vdW-DF2 gives scheelite-type scandium orthovanadate (+0.75% biaxial strain in the (001) plane) a volume of 11.3 Å³/atom. In the lab, unstrained ScVO4 (I41/amd) shows a volume of 11.79 Å³/atom (296 K, diffraction).

AM05 predicts that CsCuNa₂O₂ [I4/mmm] has a formation energy of -1.12 eV/atom.

LDA predicts that HfNW₂ [Cmmm] has a density of states within about 0.2 eV of the Fermi level of 0.685 states/eV per atom and a mean Fermi velocity of 3.718 10⁵ m/s.

HSEsol gives Al₄As₃N [Amm2] (+3% biaxial strain in the (010) plane) (remark: without LO-TO splitting) a highest zone-center phonon of 570 cm-1.

r2SCAN predicts that Sc4InAl3N8 [R3m] has a volume of 10.4 Å³/atom.

r2SCAN gives AlN₆Sc₅ [P3̄m1] a formation energy of -2.05 eV/atom.

r2SCAN gives HfN₄VZr₂ [P6̄m2] a volume of 11.1 Å³/atom.

PBEsol gives Al₃Au₅ [Cmmm] a formation energy of -0.30 eV/atom.

SG4 gives wurtzite BeO [P63mc] (+2% uniaxial strain along [1-100], other dimensions held) a static dielectric constant of 7.3. Experiment gives unstrained BeO (P63mc) a static permittivity of 6.6.

r2SCAN gives Mn7S3Te4 [Imm2] (remark: not the ground state) a volume of 27.7 Å³/atom.

BEEF-vdW predicts that In2Ga2AlSb5 [R3m] has a volume of 33.3 Å³/atom.

HSE06 predicts that Y4InAl [P-6m2] (remark: without LO-TO splitting) has a highest zone-center phonon of 231 cm-1.

r2SCAN+rVV10 predicts that Al₂AsGaInN₃ [Cm] (remark: doubtful: it includes the strain energy of another functional's geometry) has a formation energy of -0.69 eV/atom.

HSEsol gives Nb₂ZnZr₂ [I4/mmm] a calculated band gap of 0.00 eV.

r2SCAN gives V₃Zn [P4/mmm] a density of states within about 0.2 eV of the Fermi level of 0.881 states/eV per atom, a mean Fermi velocity of 2.753 10⁵ m/s, a Drude plasma energy (mean over directions) of 4.329 eV, a Drude plasma energy (in the basal plane) of 4.666 eV, a Drude plasma energy (along c) of 3.562 eV and a resistivity times mean free path, ρλ (mean over directions) of 8.931 10⁻¹⁶ Ω m².

vdW-DF-cx predicts that zinc(II) selenide (ZnSe) [P3m1] (+3% biaxial strain in the (0001) plane, other dimensions held) has an energy relative to the unstrained cell of 16.92 meV/atom and a mean in-plane stress, positive in tension of 3.629 GPa.